{"formula": "fcc Cu", "experiment": "volume = 11.81 Å³/atom (diffraction)", "xc": "PBE+D3", "average volume per atom [Å3/atom]": 11}
{"formula": "GaBP2", "sg": "P3m1", "xc": "GLLB-SC", "m_e* [m₀]": 0.31}
{"formula": "zincblende GaBi", "sg": "F-43m", "xc": "WC", "average volume per atom [Å3/atom]": 32}
{"formula": "L11 NiCu(10-10) slab", "sg": "R-3m", "case": "4.4 Å slab", "xc": "MEAM (force field)", "surface formation energy [J m-2]": 1.6}
{"formula": "HfZr4N5", "sg": "R-3m", "xc": "PET-OMat-S (machine-learned potential)", "elastic constant C44 [GPa]": 159.4}
{"formula": "NaPd2O3", "sg": "R-3m", "xc": "MACE-MPA-0 (machine-learned potential)", "average volume per atom [Å3/atom]": 15}
{"formula": "Cu2InGaSe4", "sg": "I-4", "case": "Ni_Cu defect (site 1 of 2), site fraction 1/8", "xc": "GGA-PBEsol", "total spin moment per cell [μ_B]": 1.074, "max. atomic spin moment m_s [μ_B]": 0.637}
{"formula": "Cd2Zn3Se4Te", "sg": "Imm2", "xc": "Stillinger-Weber (force field)", "Hill shear modulus [GPa]": 28.17, "isotropic Young's modulus in the Voigt–Reuss–Hill (VRH) scheme [GPa]": 73.27, "Poisson's ratio (Voigt–Reuss–Hill average)": 0.300, "longitudinal sound speed in the polycrystalline material [km s⁻¹]": 4.208, "transverse wave speed c_T in a polycrystalline solid [km s⁻¹]": 2.248, "Θ_D (elastic) [K]": 253.2}
{"formula": "wurtzite-derived MgGeN2", "case": "In_Mg defect, site fraction 1/8", "xc": "LDA", "energy of substitution [eV]": 3.8}
{"formula": "MnP-type CrP(010) slab", "case": "6.0 Å slab", "xc": "GGA-PBEsol", "remark": "doubtful", "nearest-neighbor distance averaged over all atoms [Å]": 2.220, "film thickness (nucleus to nucleus) [Å]": 4.495, "separation of the closest pair of atoms [Å]": 2.173}
{"formula": "Sn2GeSi5", "sg": "P1", "xc": "AM05", "enthalpy of formation [eV/atom]": 0.1}
{"formula": "Nb2WCN2", "sg": "P3m1", "xc": "GGA-PBEsol", "average DOS within approximately ±0.4 eV of the Fermi level [states/eV per atom]": 0.178}